Computed values

- Co$_2$Ga$_3$LiO$_8$ (space group Pmna, orthorhombic): r2SCAN net magnetic moment 0.0 μB/atom
- CrN (space group I4/mmm), -2.4% biaxial strain in the (100) plane: MACE-MPA-0 (machine-learned potential) volume 8 Å³/atom; vs expt.: unstrained CrN (Fm-3m): volume = 8.92 Å³/atom (diffraction)
- Cu$_2$InO$_4$Sc (space group P$\bar{3}$m1, trigonal), -3% biaxial strain in the (0001) plane: r2SCAN lattice constant a 3.168 Å, lattice constant c 11.70 Å, density 5.727 g/cm³, mean distance to the nearest neighbour 1.908 Å, shortest distance from Cu to its first shell of neighbours 1.829 Å, longest distance from Cu to its first shell of neighbours 1.843 Å
- CdZnF4, sheet: HSE06 electron affinity 4.3 eV
- copper dioxide (CuO$_2$) (space group Fd$\bar{3}$m, cubic), +1% biaxial strain in the (001) plane: PBEsol net magnetic moment 0.0 μB/atom
- Al$_2$Si$_2$Sr (space group P$\bar{3}$m1, trigonal), at 2 GPa: PBEsol density of states within about 0.2 eV of the Fermi level 0.153 states/eV per atom
- K2Na2H4SeS3 (space group Cm): r2SCAN lattice constant a 8.391 Å, lattice constant b 9.534 Å, lattice constant c 6.963 Å, density 1.993 g/cm³, mean distance to the nearest neighbour 1.865 Å, β of the conventional cell 114.8 °
- AlAsIn$_7$N$_7$ (space group Pm, monoclinic): r2SCAN density of states within about 0.4 eV of the Fermi level 0.052 states/eV per atom
- ordered Sn$_{0.5}$Ge$_{0.5}$ (space group Pmna, orthorhombic): r2SCAN lattice constant a 4.315 Å, lattice constant b 8.718 Å, lattice constant c 6.098 Å, density 5.540 g/cm³, mean distance to the nearest neighbour 2.569 Å, shortest distance from Sn to its first shell of neighbours 2.653 Å
- OS$_3$Tl$_2$Y$_2$ (space group Pm, monoclinic), -1% biaxial strain in the (001) plane: PBEsol longest distance from Y to its first shell of neighbours 2.223 Å, strain normal to the (001) plane 0.802 %
- AlGaNP (space group P3m1, trigonal): PET-OMat-S (machine-learned potential) shear modulus (Hill average) 52.03 GPa, Young's modulus (Hill average) 132.7 GPa, elastic constant C11 163.2 GPa, elastic constant C12 54.45 GPa, elastic constant C13 56.03 GPa, elastic constant C33 238.7 GPa
- Al$_4$Co$_2$MoTi (space group Pmm2, orthorhombic): WC net magnetic moment 0.2 μB/atom
- MgSnTa2O8 (space group Amm2), -0.5% biaxial strain in the (010) plane: PBE mean electron effective mass 1.02 m_e
- ordered Sn$_{0.5}$Si$_{0.25}$Ge$_{0.25}$O$_2$ (space group Pmmm, orthorhombic), +1% uniaxial strain along [100]: rigid-ion Morse (force field) volume 10 Å³/atom
- AgCoGe$_2$ (space group Pmn2$_1$, orthorhombic), at 1.5 GPa: PW91 density of states within about 0.2 eV of the Fermi level 0.398 states/eV per atom
- ordered In$_{0.5}$Ga$_{0.5}$N (space group P3m1, trigonal), +2% biaxial strain in the (0001) plane: PBEsol energy relative to the unstrained cell 9.314 meV/atom, mean in-plane stress, positive in tension 5.556 GPa
- double perovskite Ba$_2$MoO$_6$Zn, at 8 GPa: HSE06@PBE calculated smallest direct gap 4.187 eV
- PbSe$_2$Ta (space group P$\bar{6}$m2, hexagonal), -3% uniaxial strain along [11-20]: r2SCAN lowest optical phonon at the zone centre (negative if imaginary) 21.79 cm⁻¹
- Se$_4$VZr (space group Pc, monoclinic), +0.8% biaxial strain in the (001) plane: PBEsol longest distance from Zr to its first shell of neighbours 2.775 Å, strain normal to the (001) plane -0.805 %
- 2H-Si$_{0.5}$Ge$_{0.5}$, +2.4% uniaxial strain along [11-20]: revPBE (remark: doubtful: the gap is so narrow that the bands may be crossed or inverted) calculated smallest direct gap 0.097 eV
- MoNbS$_8$W$_2$ (space group P3m1, trigonal): rVV10 (remark: doubtful) density of states within about 0.4 eV of the Fermi level 0.188 states/eV per atom
- NbTi3O8 (space group Immm), -0.5% biaxial strain in the (001) plane: PBEsol (remark: doubtful: the average over energy may be far from the value at the Fermi level itself, and can even change the other way) density of states within about 0.4 eV of the Fermi level 0.351 states/eV per atom
- Co$_4$HfNbSi$_4$ (space group Cmmm, orthorhombic), +2.4% biaxial strain in the (010) plane: PBE longest distance from Hf to its first shell of neighbours 3.042 Å, strain normal to the (010) plane -1.860 %
- C$_2$CdGaSc (space group P$\bar{4}$m2, tetragonal): r2SCAN (remark: without LO-TO splitting) highest zone-center phonon frequency 474 cm-1